{"formula": "calcium tin sulfide Ca₄SnS₅", "sg": "I4/mmm", "xc": "r²SCAN", "B0 [GPa]": 61}
{"formula": "Ge₂As₂Se₅", "sg": "P3̄m1", "xc": "r2SCAN+rVV10", "B0 [GPa]": 41}
{"formula": "La2Mo2O7", "sg": "Pnnm", "xc": "r2SCAN+U", "B0 [GPa]": 128}
{"formula": "yttrium nickel oxide YNiO₃", "sg": "Pnma", "xc": "r2SCAN+U", "remark": "In frozen waves, with the same functional and other k-points, the mode nearest to the one at 270i cm⁻¹ lies at 232i, so that frequency is doubtful; In frozen waves, with the same functional and other k-points, the mode nearest to the one at 244 cm⁻¹ lies at 233, so that frequency is doubtful", "B0 [GPa]": 185}
{"formula": "Y5Ir3", "sg": "P63/mcm", "xc": "r²SCAN", "B0 [GPa]": 89}
{"formula": "Cu₃AsO₄", "sg": "I4̄2m", "xc": "r²SCAN", "B0 [GPa]": 116}
{"formula": "yttrium copper phosphide YCuP₂", "sg": "P4/nmm", "xc": "r²SCAN", "remark": "In frozen waves, with the same functional and other k-points, the mode nearest to the one at 170i cm⁻¹ lies at 191i, so that frequency is doubtful", "B0 [GPa]": 111}
{"formula": "Te", "sg": "C2/m", "xc": "r2SCAN+rVV10", "B0 [GPa]": 45, "experiment": "Te (trigonal chain structure, P3121): bulk modulus = 19.4 GPa (high-pressure x-ray diffraction)"}